Simulation summary

We ran r2SCAN on MnCoPtAu6 (space group Cm, #8) and found that its volume is 16.4 Å³/atom. When TiMoTaC3 (space group P3m1) is calculated with r2SCAN, the volume is 10.6 Å³/atom. We ran PET-OMAD-S (machine-learned potential) on HfC12 (space group Fm-3m, #225) and found that its volume is 6.7 Å³/atom. We ran r2SCAN on MnGe2 (space group P4/mmm, #123) (spin polarization neglected) and found that its volume is 14.6 Å³/atom. We ran r2SCAN on Yb6O6SeS2 (space group P-31m, #162) and found that its volume is 15.6 Å³/atom. Measurements on unstrained NbB (Cmcm) find a volume of 11.39 Å³/atom (diffraction). When CrB-type NbB (space group Cmcm, #63) (+1.5% (001) biaxial strain) is calculated with PET-MAD-S 1.6 (machine-learned potential), the volume is 11.7 Å³/atom. We ran MACE-MPA-0 (machine-learned potential) on Ti2MoIr2CoAl2 (space group P-4m2) and found that its volume is 14.2 Å³/atom. We ran r²SCAN+rVV10 on ordered MoS0.5Se1.5 (space group Pm, #6) and found that its volume is 20.7 Å³/atom. We ran PBEsol on MgZn2Se2Te (space group P3m1) and found that its volume is 25.5 Å³/atom. We ran vdW-DF3-opt2 on CsKGe2H6 (space group Pm) and found that its volume is 18.6 Å³/atom. We ran PBEsol on Cu2SnSiP4 (space group Fmm2) and found that its volume is 19.0 Å³/atom. We ran r2SCAN on LaIr2Al2 (space group I4/mmm) and found that its volume is 19.1 Å³/atom. When BaPbNCl (space group Pmm2, #25) (pressurized to 6 GPa) is calculated with MACE-MPA-0 (machine-learned potential), the volume is 24.8 Å³/atom. In the lab, PtSn (P63/mmc) shows a volume of 19.91 Å³/atom (diffraction). We ran r2SCAN on NiAs-type PtSn and found that its volume is 20.4 Å³/atom. We ran HSE06 on Ba5ZnCd5 (space group Amm2, #38) and found that its volume is 36.7 Å³/atom. Experimentally, unstrained Li3N (P6/mmm) has a volume of 11.36 Å³/atom (diffraction). When Li3N (space group P6/mmm) (+2.4% biaxial strain in the (0001) plane) is calculated with PBEsol, the volume is 11.4 Å³/atom. We ran r²SCAN+D3(BJ) on TiSnPtS6 (space group R3, #146) (+1% (0001) biaxial strain) and found that its volume is 20.9 Å³/atom. When Li6Si (space group R-3m, #166) is calculated with r2SCAN, the volume is 16.6 Å³/atom. When Cd2NiO3 (space group P-3m1, #164) (spin-parallel state) is calculated with LDA, the volume is 11.0 Å³/atom. We ran PBEsol on VMo2NbO8 (space group P2/m) (-0.5% biaxial strain in the (100) plane) and found that its volume is 10.7 Å³/atom. We ran AM05 on Sn3Si4Ge7 (space group R3m) (R3m order with 43% unlike pairs) and found that its volume is 24.8 Å³/atom. We ran MACE-MPA-0 (machine-learned potential) on Pr2SeH4 (space group R-3m, #166) and found that its volume is 14.7 Å³/atom. We ran rVV10 on AlGa3S4I4 (space group Cm) and found that its volume is 29.7 Å³/atom. When InAl7N2P6 (space group Pmm2, #25) (+2.4% uniaxial strain parallel to [010]) is calculated with PBEsol, the volume is 18.1 Å³/atom.